compound & symmetry & case & theory & remark & result & experiment \\
\hline
cubic YAuCu$_{4}$ & F$\bar{4}$3m, No. 216 & biaxial ε$_{∥}$ = +1.5%, (001) plane & DFT-PBEsol & - & D(E) averaged from about 0.2 eV below to about 0.2 eV above E$_{F}$ 0.556 states/eV per atom & - \\
GeSiN2O & Cc & -3% biaxial strain in the (010) plane & DFT-PBEsol & - & V/N 12.3 Å3/atom & - \\
L12 Pt$_{3}$In & Pm$\bar{3}$m, No. 221 & biaxial ε$_{∥}$ = -0.8%, (111) plane & DFT-PBEsol & - & a-axis length 3.981 Å; density ρ 18.43 g/cm³; ⟨d$_{NN}$⟩ 2.800 Å; d$_{min}$(In–first shell) 2.800 Å; maximum first-shell bond length around indium 2.830 Å; strain component in the direction normal to (111) 0.746 % & unstrained Pt3In (L1_2, Pm-3m): a = 3.992 Å; unstrained Pt3In (yixunite, Pm-3m): density 18.33 g/cm³ \\
trigonal Li$_{3}$LaPSb & P3m1, No. 156 & - & SevenNet-0 (machine-learned potential) & - & formation energy from the elements -0.92 eV atom⁻¹ & - \\
tetragonal AgTe$_{2}$Se & I4/mmm, No. 139 & -3% uniaxial strain parallel to [001] & SevenNet-l3i5 (machine-learned potential) & - & V/N 26.1 Å3/atom & - \\
monoclinic Ga$_{2}$AlN$_{3}$ & Cm, No. 8 & biaxial ε$_{∥}$ = +4.5%, (100) plane & MACE-MPA-0 (machine-learned potential) & - & total energy per atom referenced to zero strain 44.49 meV/atom; average in-plane stress (σ$_{xx}$ + σ$_{yy}$)/2 (tensile > 0) 13.51 GPa & - \\
MgCuAl4O8 & F-43m & - & SevenNet-l3i5 (machine-learned potential) & - & bulk modulus 194 GPa & - \\
PbTiN2 & R-3m & at 8 GPa & DFT-PBE & - & V/N 12.6 Å3/atom & - \\
trigonal W$_{2}$SSe$_{3}$ & P3m1, No. 156 & +1.5% uniaxial strain parallel to [1$\bar{1}$00] & rVV10 & - & V/N 20.7 Å3/atom & - \\
trigonal HfZrVN$_{3}$ & P3m1, No. 156 & sheared by +4.5% between the [11$\bar{2}$0] and [0001] axes & DFT-PBE & doubtful & D(E) averaged from about 0.2 eV below to about 0.2 eV above E$_{F}$ 0.522 states/eV per atom; total energy per atom referenced to zero strain 12.60 meV/atom; stress in shear 8.201 GPa & - \\
orthorhombic Ga$_{3}$PAsSb & Imm2, No. 44 & - & r2SCAN+rVV10 & doubtful: it includes the strain energy of another functional's geometry & formation energy from the elements -0.32 eV atom⁻¹ & - \\
anti-Ruddlesden-Popper Ca$_{4}$Sb$_{2}$O & - & biaxial ε$_{∥}$ = +0.8%, (001) plane & DFT-PBEsol & - & V/N 25.2 Å3/atom & unstrained Ca4Sb2O (I4/mmm): volume 25.53 Å³/atom (diffraction) \\
SnSb2Te4 & R-3m & +0.8% biaxial strain in the (0001) plane & rev-vdW-DF2 & doubtful: the gap is so narrow that the bands may be crossed or inverted & theoretical electronic band gap 0.05 eV & - \\
hexagonal gallium monosulfide & P6$_{3}$/mmc, No. 194 & starting from the wurtzite structure & r2SCAN+D3(BJ) & - & V/N 20.9 Å3/atom & - \\
rhombohedral CsLiTaNbO$_{6}$ & R3m, No. 160 & - & HSE06@PBE & - & theoretical electronic band gap 4.57 eV & - \\
Sn5Si3 & P-43m & - & DFT-PBE & doubtful & G$_{H}$ 19.60 GPa; VRH-averaged elastic modulus E 51.85 GPa; stiffness matrix element C11 71.93 GPa; stiffness matrix element C12 37.05 GPa; stiffness matrix element C44 21.19 GPa; Poisson's ratio from the Hill-averaged bulk and shear moduli 0.323 & - \\
trigonal Cd$_{3}$Hg$_{3}$S$_{3}$TeSe$_{2}$ & P31m, No. 157 & - & DFT-HSE06 & - & theoretical electronic band gap 0.60 eV & - \\
rhombohedral In$_{6}$CrO$_{12}$ & R$\bar{3}$, No. 148 & - & PET-OMAD-S (machine-learned potential) & - & V/N 12.0 Å3/atom & - \\
zinc-blende ZnO & - & biaxial ε$_{∥}$ = +2%, (111) plane & GW (G0W0 from PBE) & - & theoretical electronic band gap 1.52 eV & unstrained ZnO (zinc blende, F-43m): band gap 3.27 eV \\
orthorhombic FeCoB$_{2}$ & Pmn2$_{1}$, No. 31 & biaxial ε$_{∥}$ = +1%, (001) plane & DFT-PBE & - & theoretical electronic band gap 0.00 eV & - \\
monoclinic TaNb$_{2}$N$_{3}$ & P2$_{1}$/m, No. 11 & -1% uniaxial strain parallel to [001] & DFT-PBE & - & D(E) averaged from about 0.4 eV below to about 0.4 eV above E$_{F}$ 0.411 states/eV per atom & - \\
rhombohedral Hf$_{4}$TiCN$_{4}$ & R3m, No. 160 & - & SevenNet-l3i5 (machine-learned potential) & - & lowest zone-centre optic mode frequency (negative when imaginary) 72.02 1/cm & - \\
tetragonal PbAl$_{2}$ZrO$_{6}$ & I$\bar{4}$2m, No. 121 & - & DFT-r2SCAN & - & a-axis length 5.229 Å; unit-cell edge length c 7.568 Å; density ρ 7.196 g/cm³; ⟨d$_{NN}$⟩ 1.995 Å; d$_{min}$(Zr–first shell) 2.131 Å; maximum first-shell bond length around zirconium 2.131 Å & - \\
rhombohedral Ag$_{3}$Cu$_{3}$Al$_{2}$ & R$\bar{3}$m, No. 166 & - & DFT-PBE & - & a-axis length 4.349 Å; unit-cell edge length c 22.03 Å; density ρ 7.842 g/cm³; ⟨d$_{NN}$⟩ 2.569 Å & - \\
monoclinic Mg$_{2}$Zn$_{2}$STe$_{3}$ & Pm, No. 6 & biaxial ε$_{∥}$ = -0.8%, (001) plane & HSE06@PBE & - & theoretical electronic band gap 1.36 eV & - \\
W2S3Se & P3m1 & - & PBE+D3(BJ) & - & formation energy from the elements -0.86 eV atom⁻¹ & - \\
tetragonal ScYN$_{2}$ & P4/mmm, No. 123 & at the lattice parameters of ScInN$_{2}$ & PBEsol0 & doubtful: the step to a band edge, which was taken from another method's bands, may not hold here & theoretical direct gap E$_{g}$,dir 1.508 eV & - \\
cubic aluminium nitride & Fm$\bar{3}$m, No. 225 & biaxial ε$_{∥}$ = -2%, (111) plane & MEAM (force field) & - & V/N 8.3 Å3/atom & unstrained AlN (P63mc): volume 10.43 Å³/atom (diffraction) \\
LiGeTaO5 & C2/c & - & DFT-PBE & - & electron effective mass 1.02 m0 & - \\
orthorhombic MgSiN2 & Pna21 & - & PBE+D4 & doubtful: the cell isn't fully relaxed & theoretical direct gap E$_{g}$,dir 4.494 eV & MgSiN2 (Pna21): smallest direct gap 6.35 eV (film, optical transmittance) \\
monoclinic HfSSe & P2/m, No. 10 & - & PBE+D3(BJ) & - & lowest zone-centre optic mode frequency (negative when imaginary) 58.84 1/cm & - \\
hexagonal TaNb$_{2}$C$_{3}$ & P$\bar{6}$m2, No. 187 & - & DFT-r2SCAN & - & V/N 11.6 Å3/atom & - \\